Simulation summary

Compound, Symmetry, Case, measured, Method, Theoretical direct band gap [eV]
beta-germanium nitride, "P6_3/m, No. 176", -, -, HSE06@PBE, 3.138
3R-MoTe2, R3m, "sheet, 2 layers", bulk MoTe2 (P63/mmc): smallest direct gap 1.03 eV (room-temperature photoluminescence), LDA (VWN), 1.058
boron arsenide, "P6_3/mmc, No. 194", "atomically thin sheet, 2 ML", "bulk BAs (F-43m): smallest direct gap 4.12 eV (298 K, ellipsometry)", LDA, 0.210
GeSe2, I-42d, "(110) surface, 8.5 Å film", bulk GeSe2 (P21/c): band gap 2.5 eV (crystalline), LDA, 1.440